Calculated properties

| Formula | Space group | Case | experiment | Method | Remark | Result |
|---|---|---|---|---|---|---|
| cubic Sr3NF3 | #221 | - | - | PBEsol | - | energy of formation -2.73 eV/atom |
| tetradymite-type Sb2SeTe2 | - | applied [1-100]–[0001] shear of +6.75% | unstrained Sb2SeTe2 (rhombohedral tetradymite-type, R-3m): highest zone-centre phonon 168 cm⁻¹ (300 K, polarised micro-Raman) | LDA | without LO-TO splitting | top optical phonon 182 cm-1 |
| orthorhombic VSc3O4Cl4 | #42 | - | - | rVV10 | - | largest spin moment on one atom 1.584 μB; energy of mixing from ScOCl and VOCl in the Pmmn structure 12.64 meV/atom |
| tetragonal SrNa2SiO4 | #121 | - | - | GW (G0W0@r2SCAN) | - | calculated band gap 6.44 eV |
| rhombohedral Zn4SnSSe4 | #160 | - | - | r2SCAN+rVV10 | - | energy of formation -0.69 eV/atom |
| hexagonal titanium(IV) selenide (TiSe2) | #186 | - | - | optB88-vdW | - | density of states within about 0.2 eV of the Fermi level 0.325 states/eV per atom |
| MgZn2Cd4O7 | Imm2 | - | - | r2SCAN+D4 | - | volume 14.1 Å³/atom |
| orthorhombic Rh5Nb | #65 | (001) in-plane biaxial strain of +2.4%, no out-of-plane cell relaxation | - | HSE06 | - | density of states within about 0.2 eV of the Fermi level 0.527 states/eV per atom; energy relative to the unstrained cell 29.98 meV/atom; mean in-plane stress, positive in tension 13.41 GPa |